Simulation summary

## Mn3PdSi in P212121
r2SCAN meta-GGA results
magnetic moment: 0.00 μB per atom

## N4Nb2Ni in Pbam, no. 55
r2SCAN meta-GGA results
magnetic moment: 0.00 μB per atom

## BiCu8 in P-1, no. 2
r2SCAN meta-GGA results
magnetic moment: 0.00 μB per atom

## Nb2Te5Zn2 in P63/mmc, no. 194
r2SCAN+rVV10 results
magnetic moment: 0.00 μB per atom

## AsF2Zr2 in P-3m1, no. 164
r2SCAN+rVV10 results
magnetic moment: 0.00 μB per atom

## AlHMnO4 in Pm, no. 6
r2SCAN+rVV10 results
magnetic moment: 0.00 μB per atom

## Ni2Pt3 in P4132, no. 213
r2SCAN meta-GGA results
magnetic moment: 0.57 μB per atom

## InZr3F13 in R-3m
r2SCAN+rVV10 results
magnetic moment: 0.00 μB per atom

## WRh3As5 in P21/m
r2SCAN+rVV10 results
magnetic moment: 0.00 μB per atom

## AsBaLi in P-6m2, no. 187
HSEsol results
magnetic moment: 0.00 μB per atom

## CCoTh in P42/mmc, no. 131
r2SCAN meta-GGA results
magnetic moment: 0.00 μB per atom

## MgCdZnO3 in Cc
r2SCAN meta-GGA results
magnetic moment: 0.00 μB per atom

## C6HfPbSi2Ti8 in R3m, no. 160
r2SCAN meta-GGA results
magnetic moment: 0.00 μB per atom

## BiIr5 in C2/m, no. 12
r2SCAN meta-GGA results
magnetic moment: 0.00 μB per atom

## CoGaTaS5 in P63mc
r2SCAN+rVV10 results
magnetic moment: 0.00 μB per atom

## CuFeO2 in P41212, no. 92
HSE06 hybrid DFT results
magnetic moment: 0.00 μB per atom
experiment: CuFeO2 (delafossite, rhombohedral, R-3m): saturation moment per atom 1.25 μB (powder, in a saturating field, 8 K, pulsed-field magnetization)

## Na2HfS3 in C2/m
r2SCAN meta-GGA results
magnetic moment: 0.00 μB per atom

## NaSi2W in Cmcm, no. 63
r2SCAN meta-GGA results
remark: the magnetic order is undecided
magnetic moment: 0.02 μB per atom

## Ga3N5W in Pc, no. 7
r2SCAN+rVV10 results
magnetic moment: 0.00 μB per atom

## NiTe in P4/nmm
r2SCAN+rVV10 results
magnetic moment: 0.00 μB per atom

## KMgSbTeZn in Pnma, no. 62
HSE06+D3 results
magnetic moment: 0.00 μB per atom

## BNi6Si2 in P-62m, no. 189
r2SCAN meta-GGA results
magnetic moment: 0.00 μB per atom

## AcGe3V in P63/mmc, no. 194
DFT (PBEsol) results
magnetic moment: 0.00 μB per atom

## Hg2Se in P-3m1, no. 164
r2SCAN+rVV10 results
magnetic moment: 0.00 μB per atom